Simulation summary

At the GGA-PBEsol level, Zn₂Hg₂S₃Te in R3m (+0.5% (11-20) biaxial strain) shows an atomic volume of 24.3 Å3/atom.
According to HSE, anti-K2NiF4-type Ca₄As₂O (-1.5% (100) biaxial strain) has a unit-cell edge length c of 15.20 Å, a ρ_calc of 3.480 g/cm³, an average nearest-neighbor distance of 2.542 Å, a shortest O–neighbor distance in the first coordination shell of 2.238 Å, a longest O bond length in the first coordination shell of 2.287 Å and an out-of-plane strain normal to (100) of 0.621 %. When unstrained Ca4As2O (I4/mmm) is measured, c = 15.449 Å.
At the DFT-LDA level, BiAlB2O6 in C2 (+1.12% shear strain between [100] and [010]) shows a calculated electronic band gap of 3.91 eV.
At the HLE17 level, Sc2Zn5Pb in Amm2 (remark: doubtful: the average over energy may be far from the value at the Fermi level itself, and can even change the other way) shows a density of electronic states g(E) within roughly 0.2 eV on either side of the Fermi level of 0.514 states/eV per atom.
According to r²SCAN, TiW₂ZrC₄ in C2/m (+2.4% (001) biaxial strain) has a density of electronic states g(E) within roughly 0.2 eV on either side of the Fermi level of 0.320 states/eV per atom, a strain-induced change in total energy of 23.19 meV/atom and a mean in-plane normal stress in the tension-positive convention of 13.46 GPa.
According to GGA-PBEsol, Ga₆CoCa in P4/mmm has an E_form of -0.33 eV/atom.
At the HSEsol level, Li2CaGe in Fm-3m shows a calculated direct band gap of 0.348 eV, a VRH shear modulus G of 32.09 GPa, a Young's modulus (Voigt–Reuss–Hill average) of 76.75 GPa, an elastic tensor component C11 of 75.64 GPa, an elastic tensor component C12 of 25.24 GPa and an elastic tensor component C44 of 37.73 GPa.
According to DFT-LDA, WRe2S4Se2 in P-6m2 (remark: doubtful) has a highest spin moment of any atom of 0.000 Bohr magnetons.
According to GGA-PBEsol, mu-Co₆Nb₇ (at a pressure of 12 GPa) has an atomic volume of 13.2 Å3/atom.
According to Stillinger-Weber (force field), Hg₅SSeTe₃ in R3m (-1.6% (0001) biaxial strain) has a strain-induced change in total energy of 3.682 meV/atom and a mean in-plane normal stress in the tension-positive convention of -1.186 GPa.
At the r²SCAN level, In3Ga2Sb5 in C2 shows an atomic volume of 32.5 Å3/atom.
At the MACE-MPA-0 (machine-learned potential) level, Hg₃Zn₃Se₅Te in C2/m shows an atomic volume of 23.9 Å3/atom.
At the GGA-PBEsol level, IrMnMoGe in F-43m (remark: doubtful) shows a ν_H of 0.322, a longitudinal sound speed in the polycrystalline material of 5.495 km/s, a speed of sound (shear waves, polycrystal) of 2.814 km/s and a Debye temperature from elastic wave velocities of 392.6 K.
At the mBEEF level, FeRhCaAsP in Imm2 shows a density of electronic states g(E) within roughly 0.2 eV on either side of the Fermi level of 0.378 states/eV per atom.
According to GGA-PBEsol, In₈AuSc₂ in P4/mmm has a bulk modulus B_0 of 68 GPa.
According to r²SCAN, MnSiN₂ in P6₃/mmc (remark: not the ground state) has an elastic tensor component C13 of 137.8 GPa, an elastic tensor component C33 of 752.6 GPa, an elastic tensor component C44 of 159.4 GPa, a highest spin moment of any atom of 2.731 Bohr magnetons, a ν_H of 0.217 and a longitudinal sound speed in the polycrystalline material of 9.598 km/s.
At the r²SCAN-L level, MoPd3Si2 in P4/mmm shows a density of electronic states g(E) within roughly 0.2 eV on either side of the Fermi level of 0.641 states/eV per atom.
At the GGA-PBEsol level, Fe₁₁Si in Cmmm shows a density of electronic states g(E) within roughly 0.4 eV on either side of the Fermi level of 0.886 states/eV per atom, a spin polarization near the Fermi level of 16.67 % and a highest spin moment of any atom of 2.394 Bohr magnetons.
According to HSE, Sn₂MoS₆ in P-31m has a calculated electronic band gap of 0.00 eV.
According to GGA-PBEsol, RuTi₂Si₂ in P4/mbm (-2.4% axial strain in the [100] direction) has a density of electronic states g(E) within roughly 0.2 eV on either side of the Fermi level of 0.601 states/eV per atom, a strain-induced change in total energy of 6.437 meV/atom and a uniaxial stress (tension positive) of -5.854 GPa.
According to MACE-MPA-0 (machine-learned potential), Sc₆GeTe₃Se₂ in C2/m has a VRH shear modulus G of 40.46 GPa, a Young's modulus (Voigt–Reuss–Hill average) of 100.0 GPa, a ν_H of 0.236, a longitudinal sound speed in the polycrystalline material of 4.719 km/s, a speed of sound (shear waves, polycrystal) of 2.774 km/s and a Debye temperature from elastic wave velocities of 320.8 K.
According to HSE, Ag₂MgBaAs₂O₈ in P-3 has an atomic volume of 13.7 Å3/atom.
According to GGA-PBEsol, Hf₂Cr₂C₃ in R3m has an atomic volume of 11.2 Å3/atom.
At the GGA-PBEsol level, SnLiCl₃ in P1 shows a ρ_calc of 2.809 g/cm³, an average nearest-neighbor distance of 2.430 Å, a lattice parameter a of 4.174 Å, a cell length b of 5.422 Å, a unit-cell edge length c of 6.208 Å and an average of the 5 shortest interatomic distances from the Li site of 2.517 Å.
According to MACE-MPA-0 (machine-learned potential), Al₂PdPt₃Y₂ in P3m1 (-1% axial strain in the [0001] direction) has an atomic volume of 19.1 Å3/atom.
At the SOGGA level, La2FeRhO6 in R-3 shows an atomic volume of 11.9 Å3/atom.
At the HSE level, Sn₂SrSe₃ in Immm (-2.4% axial strain in the [010] direction) shows a calculated direct band gap of 1.002 eV, a strain-induced change in total energy of 7.013 meV/atom and a uniaxial stress (tension positive) of -3.358 GPa.
According to r²SCAN, kesterite SnZnCu₂Se₄ (+0.75% (110) biaxial strain) has an atomic volume of 23.3 Å3/atom. In experiments on unstrained SnZnCu2Se4 (I-42m), the volume is 22.93 Å³/atom (diffraction).
At the rev-vdW-DF2 level, AlB5N4P2 in P-6m2 shows an effective mass of electrons of 0.41 m₀.
According to WC, Ta₂SC in P6₃/mmc has a density of electronic states g(E) within roughly 0.2 eV on either side of the Fermi level of 0.407 states/eV per atom.
At the SevenNet-l3i5 (machine-learned potential) level, Co₇Mn in Fm-3m shows a longitudinal sound speed in the polycrystalline material of 5.390 km/s, a speed of sound (shear waves, polycrystal) of 3.088 km/s and a Debye temperature from elastic wave velocities of 468.2 K.
At the GGA-PBEsol level, Cu₄Ca₃Sr in P3m1 (-2% axial strain in the [1-100] direction) shows an atomic volume of 26.4 Å3/atom.